DFT results

Compound; Symmetry; Case; Method; Remark; Result; measured
orthorhombic GeMnNi; -; -; DFT (LDA); doubtful: it includes the strain energy of another functional's geometry; enthalpy of formation -0.21 eV per atom; -
Ga₂AlN₃ (gallium aluminum nitride); Pm; -; TASK; -; "calculated largest spacing between adjacent energy levels near the Fermi level 3.590 eV; calculated highest occupied to lowest unoccupied eigenvalue gap 3.590 eV"; Ga2AlN3 (alloy, P63mc): band gap 4.09 eV (film, photoluminescence peak)
CaPb intermetallic; P4/mmm; (110) surface plane, 12.6 Å thin film; hybrid DFT (HSE06); doubtful; density of electronic states g(E) within roughly 0.2 eV on either side of the Fermi level 0.524 states/eV per atom; -
stannite Cu₂HgS₄Sn; -; substitutional Pt impurity at the Sn site (Pt_Sn), 1 of 5 replaced; DFT-PBEsol; -; energy of substitution 1.50 eV; -
Ba3Zn4Ga2; C2/m; neutral Ga vacancy, 27-atom cell, from the pure elements; r2SCAN+SOC; doubtful: it includes the strain energy of another functional's geometry; defect formation enthalpy ΔHf 1.05 eV; -
WRhPtNi intermetallic; I-4m2; neutral Ni-on-W antisite (Ni_W), periodic cell with 32 atoms; DFT (r2SCAN); -; "average outward relaxation of the first-neighbor shell around the defect 0.006 Å; largest host-atom relaxation distance 0.055 Å"; -
S₅SeSn₃; -; substitutional P impurity at the S site (P_S) (site 2 of 2) in a sheet, 1 of 20 replaced; r2SCAN+D3(BJ); doubtful: it includes the strain energy of another functional's geometry; energy of substitution 2.72 eV; -
Zr₃Nb₂Sn₃ intermetallic; P6₃/mcm; substitutional Cd impurity at the Sn site (Cd_Sn), 1 of 12 replaced; hybrid DFT (HSE06); -; density of electronic states g(E) within roughly 0.4 eV on either side of the Fermi level 0.489 states/eV per atom; -